Simulation summary

- W2Ba3O9 (space group No. 166): r2SCAN+D3(BJ)-ATM average volume per atom 14.1 Å^3/atom; vs experiment: W2Ba3O9 (R-3c): volume = 14.80 Å³/atom (diffraction)
- ZnAgMg2Ba (space group No. 107): HSE average volume per atom 27.0 Å^3/atom
- ordered Sn0.375Ge0.625 (space group No. 115), +0.75% equibiaxial strain in (110): GGA-PBEsol average volume per atom 27.4 Å^3/atom
- Cu2HgSnSe2Te2 (space group Fmm2): DFT-LDA average volume per atom 26.3 Å^3/atom
- In3PtLa (space group No. 107), -1% equibiaxial strain in (001): GGA-PBEsol average volume per atom 24.0 Å^3/atom
- Al3GaPAsSb2 (space group Amm2): HSE03 average volume per atom 25.4 Å^3/atom
- TaPd2Al (space group Cmmm): r²SCAN average volume per atom 15.1 Å^3/atom
- NiRuMo2 (space group No. 25): HSE average volume per atom 13.6 Å^3/atom
- ScAgZnAl (space group F-43m): SCAN average volume per atom 16.7 Å^3/atom
- Sb3Se2 (space group No. 166), -1.2% equibiaxial strain in (0001): SevenNet-l3i5 (machine-learned potential) average volume per atom 28.5 Å^3/atom
- AgLaSrSe3 (space group No. 63): r²SCAN average volume per atom 27.8 Å^3/atom
- ScMgNO (space group No. 51): SevenNet-0 (machine-learned potential) average volume per atom 12.6 Å^3/atom
- Pb4SSe2Te (space group R3m), +3% biaxial strain in the (11-20) plane: GGA-PBEsol average volume per atom 29.9 Å^3/atom
- PbAgTeF (space group No. 129): SevenNet-l3i5 (machine-learned potential) average volume per atom 23.6 Å^3/atom
- Mg2SeTe (space group I-42d), -1.5% biaxial strain in the (100) plane: PET-OMat-S (machine-learned potential) average volume per atom 30.2 Å^3/atom
- ordered Hf0.25Zr0.75MoN (space group No. 107): r²SCAN average volume per atom 13.4 Å^3/atom